Calculated properties

zinc blende ZnO (temperature: 300) was studied in Boltzmann equation in r²SCAN, where its directionally averaged lattice thermal conductivity κL at room temperature from the r2SCAN phonon BTE equals 52.95 W/(m·K), its lowest principal lattice thermal conductivity at room temperature from the phonon Boltzmann equation with r2SCAN force constants equals 52.95 W/(m·K), its r2SCAN Boltzmann-transport lattice thermal conductivity anisotropy (highest/lowest direction) at room temperature equals 1.00, its r2SCAN BTE mode-averaged phonon linewidth normalized by frequency at room temperature equals 0.72 % and its r2SCAN BTE coherent share of κ_lat at room temperature equals 0.50 %. Experimentally, ZnO (P63mc) has a thermal conductivity of 60 W/(m K) (300 K). Rb4Pt3S5 (R-3) (temperature: 300) was studied in Boltzmann equation in r²SCAN, where its directionally averaged lattice thermal conductivity κL at room temperature from the r2SCAN phonon BTE equals 0.47 W/(m·K), its lowest principal lattice thermal conductivity at room temperature from the phonon Boltzmann equation with r2SCAN force constants equals 0.25 W/(m·K), its r2SCAN Boltzmann-transport lattice thermal conductivity anisotropy (highest/lowest direction) at room temperature equals 2.33, its average frequency-normalised phonon broadening at room temperature at the r2SCAN level equals 2.7 % and its off-diagonal share of κ_lat at room temperature with the r2SCAN meta-GGA equals 30 %. Within Boltzmann equation in r²SCAN+rVV10, magnesium monosulfide (F-43m) (temperature: 300, grain: 20) is found to have a directionally averaged lattice thermal conductivity κL at room temperature from the r2SCAN phonon BTE of 42.03 W/(m·K), a lowest principal lattice thermal conductivity at room temperature from the phonon Boltzmann equation with r2SCAN force constants of 42.03 W/(m·K), a r2SCAN Boltzmann-transport lattice thermal conductivity anisotropy (highest/lowest direction) at room temperature of 1.00, a r2SCAN BTE mode-averaged phonon linewidth normalized by frequency at room temperature of 0.66 %, a r2SCAN BTE coherent share of κ_lat at room temperature of 0.47 % and an average lattice thermal conductivity at room temperature for a grain size of 20 nm (r2SCAN+rVV10) of 10.0 W/(m·K). CsHgAlSe3 (P2_1/c) (temperature: 300) was studied in Boltzmann equation in r²SCAN, where its directionally averaged lattice thermal conductivity κL at room temperature from the r2SCAN phonon BTE equals 0.20 W/(m·K), its lowest principal lattice thermal conductivity at room temperature from the phonon Boltzmann equation with r2SCAN force constants equals 0.14 W/(m·K), its r2SCAN Boltzmann-transport lattice thermal conductivity anisotropy (highest/lowest direction) at room temperature equals 2.27, its average frequency-normalised phonon broadening at room temperature at the r2SCAN level equals 7.6 % and its off-diagonal share of κ_lat at room temperature with the r2SCAN meta-GGA equals 52 %. CsHgAlTe3 (C2/c) (temperature: 300) was studied in Boltzmann equation in r²SCAN, where its directionally averaged lattice thermal conductivity κL at room temperature from the r2SCAN phonon BTE equals 0.33 W/(m·K), its lowest principal lattice thermal conductivity at room temperature from the phonon Boltzmann equation with r2SCAN force constants equals 0.17 W/(m·K), its r2SCAN Boltzmann-transport lattice thermal conductivity anisotropy (highest/lowest direction) at room temperature equals 2.46, its average frequency-normalised phonon broadening at room temperature at the r2SCAN level equals 5.9 % and its off-diagonal share of κ_lat at room temperature with the r2SCAN meta-GGA equals 38 %. Within Boltzmann equation in r²SCAN, Ge13Se3 (Pmma) (temperature: 300) (remark: without scattering by electrons) is found to have a directionally averaged lattice thermal conductivity κL at room temperature from the r2SCAN phonon BTE of 5.84 W/(m·K), a lattice thermal conductivity along the least conductive direction at room temperature (r2SCAN) of 1.76 W/(m·K) and a κL,max/κL,min (r2SCAN, 300 K) of 6.5. Within Boltzmann equation in r²SCAN+rVV10, InZrS3 (P-3m1) (temperature: 300) is found to have a directionally averaged lattice thermal conductivity κL at room temperature from the r2SCAN phonon BTE of 7.58 W/(m·K), a lowest principal lattice thermal conductivity at room temperature from the phonon Boltzmann equation with r2SCAN force constants of 0.87 W/(m·K), a lattice thermal conductivity anisotropy κ_max/κ_min at room temperature (dispersion-corrected r2SCAN) of 12.6, an average frequency-normalised phonon broadening at room temperature from r2SCAN including dispersion interactions of 2.9 % and a r2SCAN BTE coherent share of κ_lat at room temperature of 1.67 %. Te8S (C2) (temperature: 300) was studied in Boltzmann equation in r²SCAN+rVV10, where its directionally averaged lattice thermal conductivity κL at room temperature from the r2SCAN phonon BTE equals 1.10 W/(m·K), its lowest principal lattice thermal conductivity at room temperature from the phonon Boltzmann equation with r2SCAN force constants equals 0.83 W/(m·K), its r2SCAN Boltzmann-transport lattice thermal conductivity anisotropy (highest/lowest direction) at room temperature equals 1.78, its r2SCAN BTE mode-averaged phonon linewidth normalized by frequency at room temperature equals 2.36 % and its r2SCAN BTE coherent share of κ_lat at room temperature equals 8.63 %. Within Boltzmann equation in r²SCAN, SrPt2As2 (P21/c) (temperature: 300) is found to have a directionally averaged lattice thermal conductivity κL at room temperature from the r2SCAN phonon BTE of 6.63 W/(m·K), a lowest principal lattice thermal conductivity at room temperature from the phonon Boltzmann equation with r2SCAN force constants of 5.42 W/(m·K), a r2SCAN Boltzmann-transport lattice thermal conductivity anisotropy (highest/lowest direction) at room temperature of 1.42, a r2SCAN BTE mode-averaged phonon linewidth normalized by frequency at room temperature of 0.83 % and a r2SCAN BTE coherent share of κ_lat at room temperature of 1.18 %. Be2GeO4 (I-4) (temperature: 300) was studied in Boltzmann equation in r²SCAN, where its directionally averaged lattice thermal conductivity κL at room temperature from the r2SCAN phonon BTE equals 56.54 W/(m·K), its lowest principal lattice thermal conductivity at room temperature from the phonon Boltzmann equation with r2SCAN force constants equals 51.86 W/(m·K), its r2SCAN Boltzmann-transport lattice thermal conductivity anisotropy (highest/lowest direction) at room temperature equals 1.14, its r2SCAN BTE mode-averaged phonon linewidth normalized by frequency at room temperature equals 0.40 % and its r2SCAN BTE coherent share of κ_lat at room temperature equals 0.00 %. ordered AgIn0.5Ga0.5Te2 (I-4) (temperature: 300) was studied in Boltzmann equation in r²SCAN+rVV10, where its directionally averaged lattice thermal conductivity κL at room temperature from the r2SCAN phonon BTE equals 1.47 W/(m·K), its lowest principal lattice thermal conductivity at room temperature from the phonon Boltzmann equation with r2SCAN force constants equals 1.46 W/(m·K), its r2SCAN Boltzmann-transport lattice thermal conductivity anisotropy (highest/lowest direction) at room temperature equals 1.02, its r2SCAN BTE mode-averaged phonon linewidth normalized by frequency at room temperature equals 4.30 % and its r2SCAN BTE coherent share of κ_lat at room temperature equals 6.00 %. Within Boltzmann equation in r²SCAN, HgAs2 (Pna2_1) (temperature: 300) is found to have a directionally averaged lattice thermal conductivity κL at room temperature from the r2SCAN phonon BTE of 0.80 W/(m·K), a lowest principal lattice thermal conductivity at room temperature from the phonon Boltzmann equation with r2SCAN force constants of 0.60 W/(m·K), a r2SCAN Boltzmann-transport lattice thermal conductivity anisotropy (highest/lowest direction) at room temperature of 1.62, a r2SCAN BTE mode-averaged phonon linewidth normalized by frequency at room temperature of 3.45 % and a r2SCAN BTE coherent share of κ_lat at room temperature of 8.47 %. Within Boltzmann equation in r²SCAN, zircon-type YAsO4 (I41/amd) (temperature: 300) is found to have a directionally averaged lattice thermal conductivity κL at room temperature from the r2SCAN phonon BTE of 13.41 W/(m·K), a lowest principal lattice thermal conductivity at room temperature from the phonon Boltzmann equation with r2SCAN force constants of 11.12 W/(m·K), a r2SCAN Boltzmann-transport lattice thermal conductivity anisotropy (highest/lowest direction) at room temperature of 1.62, a r2SCAN BTE mode-averaged phonon linewidth normalized by frequency at room temperature of 1.21 % and a r2SCAN BTE coherent share of κ_lat at room temperature of 3.25 %. Within Boltzmann equation in r²SCAN, ordered Mg0.5Zn0.5Sb2 (Pc) (temperature: 300) is found to have a directionally averaged lattice thermal conductivity κL at room temperature from the r2SCAN phonon BTE of 4.56 W/(m·K), a lowest principal lattice thermal conductivity at room temperature from the phonon Boltzmann equation with r2SCAN force constants of 4.01 W/(m·K), a r2SCAN Boltzmann-transport lattice thermal conductivity anisotropy (highest/lowest direction) at room temperature of 1.31, a r2SCAN BTE mode-averaged phonon linewidth normalized by frequency at room temperature of 0.90 % and a r2SCAN BTE coherent share of κ_lat at room temperature of 0.80 %. Ba2AuP (Fm-3m) (temperature: 300) was studied in Boltzmann equation in r²SCAN, where its directionally averaged lattice thermal conductivity κL at room temperature from the r2SCAN phonon BTE equals 1.17 W/(m·K), its lowest principal lattice thermal conductivity at room temperature from the phonon Boltzmann equation with r2SCAN force constants equals 1.17 W/(m·K), its r2SCAN Boltzmann-transport lattice thermal conductivity anisotropy (highest/lowest direction) at room temperature equals 1.00, its r2SCAN BTE mode-averaged phonon linewidth normalized by frequency at room temperature equals 4.25 % and its r2SCAN BTE coherent share of κ_lat at room temperature equals 9.11 %. Within Boltzmann equation in r²SCAN, Mg5Sn3(CN2)2N6 (R-3m) (temperature: 300) is found to have a directionally averaged lattice thermal conductivity κL at room temperature from the r2SCAN phonon BTE of 11.83 W/(m·K), a lowest principal lattice thermal conductivity at room temperature from the phonon Boltzmann equation with r2SCAN force constants of 6.00 W/(m·K), a r2SCAN Boltzmann-transport lattice thermal conductivity anisotropy (highest/lowest direction) at room temperature of 2.46, a r2SCAN BTE mode-averaged phonon linewidth normalized by frequency at room temperature of 1.85 % and a r2SCAN BTE coherent share of κ_lat at room temperature of 4.20 %. ZrSiO4 (I41/amd) (temperature: 300) was studied in Boltzmann equation in r²SCAN, where its directionally averaged lattice thermal conductivity κL at room temperature from the r2SCAN phonon BTE equals 21.54 W/(m·K), its lattice thermal conductivity along the least conductive direction at room temperature (r2SCAN) equals 20.2 W/(m·K), its r2SCAN Boltzmann-transport lattice thermal conductivity anisotropy (highest/lowest direction) at room temperature equals 1.20, its r2SCAN BTE mode-averaged phonon linewidth normalized by frequency at room temperature equals 0.90 % and its r2SCAN BTE coherent share of κ_lat at room temperature equals 2.00 %. Measurements on it find a thermal conductivity of 5 W/(m K) (zircon, ceramic). α-gallium mononitride (temperature: 300, grain: 20) was studied in Boltzmann equation in r²SCAN, where its directionally averaged lattice thermal conductivity κL at room temperature from the r2SCAN phonon BTE equals 230.54 W/(m·K), its lowest principal lattice thermal conductivity at room temperature from the phonon Boltzmann equation with r2SCAN force constants equals 229.74 W/(m·K), its r2SCAN Boltzmann-transport lattice thermal conductivity anisotropy (highest/lowest direction) at room temperature equals 1.01, its r2SCAN BTE mode-averaged phonon linewidth normalized by frequency at room temperature equals 0.17 %, its r2SCAN BTE coherent share of κ_lat at room temperature equals 0.02 % and its r2SCAN orientationally averaged lattice thermal conductivity κ_lat for 20 nm grains at room temperature equals 21.1 W/(m·K). In the lab, it shows a thermal conductivity of 2 W/(cm K) (approximate). Within Boltzmann equation in r²SCAN, LiZn2GaO4 (I-42m) (temperature: 300) is found to have a directionally averaged lattice thermal conductivity κL at room temperature from the r2SCAN phonon BTE of 24.39 W/(m·K), a lattice thermal conductivity along the least conductive direction at room temperature (r2SCAN) of 22.3 W/(m·K), a r2SCAN Boltzmann-transport lattice thermal conductivity anisotropy (highest/lowest direction) at room temperature of 1.28, a r2SCAN BTE mode-averaged phonon linewidth normalized by frequency at room temperature of 1.03 % and a r2SCAN BTE coherent share of κ_lat at room temperature of 0.69 %. Within Boltzmann equation in r²SCAN+rVV10, Nb2MoSiTe6 (Pnma) (temperature: 300) is found to have a directionally averaged lattice thermal conductivity κL at room temperature from the r2SCAN phonon BTE of 10.05 W/(m·K), a lowest principal lattice thermal conductivity at room temperature from the phonon Boltzmann equation with r2SCAN force constants of 1.52 W/(m·K), a lattice thermal conductivity anisotropy κ_max/κ_min at room temperature (dispersion-corrected r2SCAN) of 10.1, an average frequency-normalised phonon broadening at room temperature from r2SCAN including dispersion interactions of 0.7 % and a r2SCAN BTE coherent share of κ_lat at room temperature of 1.00 %. Be2ScTaO6 (R-3) (temperature: 300) was studied in Boltzmann equation in r²SCAN, where its directionally averaged lattice thermal conductivity κL at room temperature from the r2SCAN phonon BTE equals 12.61 W/(m·K), its lowest principal lattice thermal conductivity at room temperature from the phonon Boltzmann equation with r2SCAN force constants equals 11.03 W/(m·K), its r2SCAN Boltzmann-transport lattice thermal conductivity anisotropy (highest/lowest direction) at room temperature equals 1.22, its r2SCAN BTE mode-averaged phonon linewidth normalized by frequency at room temperature equals 1.26 % and its r2SCAN BTE coherent share of κ_lat at room temperature equals 2.99 %. CdIn2SnP4 (I-42m) (temperature: 300) was studied in Boltzmann equation in r²SCAN+rVV10, where its directionally averaged lattice thermal conductivity κL at room temperature from the r2SCAN phonon BTE equals 26.45 W/(m·K), its lowest principal lattice thermal conductivity at room temperature from the phonon Boltzmann equation with r2SCAN force constants equals 26.18 W/(m·K), its r2SCAN Boltzmann-transport lattice thermal conductivity anisotropy (highest/lowest direction) at room temperature equals 1.02, its average frequency-normalised phonon broadening at room temperature from r2SCAN including dispersion interactions equals 0.4 % and its r2SCAN BTE coherent share of κ_lat at room temperature equals 0.32 %. Within Boltzmann equation in r²SCAN, SnGeTe2 (Cm) (temperature: 300) is found to have a directionally averaged lattice thermal conductivity κL at room temperature from the r2SCAN phonon BTE of 1.60 W/(m·K), a lowest principal lattice thermal conductivity at room temperature from the phonon Boltzmann equation with r2SCAN force constants of 1.00 W/(m·K), a r2SCAN Boltzmann-transport lattice thermal conductivity anisotropy (highest/lowest direction) at room temperature of 1.92, a r2SCAN BTE mode-averaged phonon linewidth normalized by frequency at room temperature of 2.63 % and a r2SCAN BTE coherent share of κ_lat at room temperature of 6.24 %. Within Boltzmann equation in r²SCAN, Cu3HgZn2GaSiTe8 (P2) is found to have a directionally averaged lattice thermal conductivity κL at room temperature from the r2SCAN phonon BTE of 2.55 W/(m·K), a lowest principal lattice thermal conductivity at room temperature from the phonon Boltzmann equation with r2SCAN force constants of 2.07 W/(m·K), a r2SCAN Boltzmann-transport lattice thermal conductivity anisotropy (highest/lowest direction) at room temperature of 1.37, a r2SCAN BTE mode-averaged phonon linewidth normalized by frequency at room temperature of 1.73 % and a r2SCAN BTE coherent share of κ_lat at room temperature of 4.39 %. AgGaSi2As4 (I-4) (temperature: 300, grain: 50) was studied in Boltzmann equation in r²SCAN, where its directionally averaged lattice thermal conductivity κL at room temperature from the r2SCAN phonon BTE equals 10.32 W/(m·K), its lowest principal lattice thermal conductivity at room temperature from the phonon Boltzmann equation with r2SCAN force constants equals 8.68 W/(m·K), its r2SCAN Boltzmann-transport lattice thermal conductivity anisotropy (highest/lowest direction) at room temperature equals 1.28, its r2SCAN BTE mode-averaged phonon linewidth normalized by frequency at room temperature equals 0.72 %, its r2SCAN BTE coherent share of κ_lat at room temperature equals 0.68 % and its r2SCAN orientationally averaged lattice thermal conductivity κ_lat for 50 nm grains at room temperature equals 3.4 W/(m·K). Within Boltzmann equation in r²SCAN, layered lithium niobite (temperature: 300) is found to have a directionally averaged lattice thermal conductivity κL at room temperature from the r2SCAN phonon BTE of 20.12 W/(m·K), a lattice thermal conductivity along the least conductive direction at room temperature (r2SCAN) of 5.30 W/(m·K), a r2SCAN Boltzmann-transport lattice thermal conductivity anisotropy (highest/lowest direction) at room temperature of 5.20, a r2SCAN BTE mode-averaged phonon linewidth normalized by frequency at room temperature of 1.62 % and a r2SCAN BTE coherent share of κ_lat at room temperature of 0.83 %. Within Boltzmann equation in r²SCAN+rVV10, ZnSb2 (P41212) (temperature: 300) is found to have a directionally averaged lattice thermal conductivity κL at room temperature from the r2SCAN phonon BTE of 6.28 W/(m·K), a lowest principal lattice thermal conductivity at room temperature from the phonon Boltzmann equation with r2SCAN force constants of 5.07 W/(m·K), a r2SCAN Boltzmann-transport lattice thermal conductivity anisotropy (highest/lowest direction) at room temperature of 1.36, a r2SCAN BTE mode-averaged phonon linewidth normalized by frequency at room temperature of 0.86 % and a r2SCAN BTE coherent share of κ_lat at room temperature of 1.65 %. pyrite-type CdSe2 (Pa-3) (temperature: 300) was studied in Boltzmann equation in r²SCAN+rVV10, where its directionally averaged lattice thermal conductivity κL at room temperature from the r2SCAN phonon BTE equals 1.69 W/(m·K), its lowest principal lattice thermal conductivity at room temperature from the phonon Boltzmann equation with r2SCAN force constants equals 1.69 W/(m·K), its r2SCAN Boltzmann-transport lattice thermal conductivity anisotropy (highest/lowest direction) at room temperature equals 1.00, its r2SCAN BTE mode-averaged phonon linewidth normalized by frequency at room temperature equals 4.31 % and its r2SCAN BTE coherent share of κ_lat at room temperature equals 13.14 %. Within Boltzmann equation in r²SCAN+rVV10, Au3NbTe4 (P-43m) (temperature: 300) is found to have a directionally averaged lattice thermal conductivity κL at room temperature from the r2SCAN phonon BTE of 2.64 W/(m·K), a lowest principal lattice thermal conductivity at room temperature from the phonon Boltzmann equation with r2SCAN force constants of 2.64 W/(m·K), a r2SCAN Boltzmann-transport lattice thermal conductivity anisotropy (highest/lowest direction) at room temperature of 1.00, a r2SCAN BTE mode-averaged phonon linewidth normalized by frequency at room temperature of 2.76 % and a r2SCAN BTE coherent share of κ_lat at room temperature of 1.82 %. MgAs2 (I4_122) (temperature: 300) was studied in Boltzmann equation in r²SCAN, where its directionally averaged lattice thermal conductivity κL at room temperature from the r2SCAN phonon BTE equals 7.34 W/(m·K), its lattice thermal conductivity along the least conductive direction at room temperature (r2SCAN) equals 6.31 W/(m·K), its κL,max/κL,min (r2SCAN, 300 K) equals 1.5, its average frequency-normalised phonon broadening at room temperature at the r2SCAN level equals 0.8 % and its r2SCAN BTE coherent share of κ_lat at room temperature equals 1.00 %. RaLa2Al2O7 (I4/mmm) (temperature: 300) was studied in Boltzmann equation in r²SCAN, where its directionally averaged lattice thermal conductivity κL at room temperature from the r2SCAN phonon BTE equals 5.31 W/(m·K), its lattice thermal conductivity along the least conductive direction at room temperature (r2SCAN) equals 4.30 W/(m·K), its r2SCAN Boltzmann-transport lattice thermal conductivity anisotropy (highest/lowest direction) at room temperature equals 1.34, its r2SCAN BTE mode-averaged phonon linewidth normalized by frequency at room temperature equals 3.33 % and its r2SCAN BTE coherent share of κ_lat at room temperature equals 9.65 %. Ca2Pr3As4Br (R-3m) (temperature: 300) was studied in Boltzmann equation in r²SCAN+rVV10 (remark: without scattering by electrons), where its directionally averaged lattice thermal conductivity κL at room temperature from the r2SCAN phonon BTE equals 2.98 W/(m·K), its κ_lat along the lowest-conductivity axis (T = 300 K, r2SCAN+rVV10) equals 1.20 W/(m·K) and its lattice thermal conductivity anisotropy κ_max/κ_min at room temperature (dispersion-corrected r2SCAN) equals 3.2.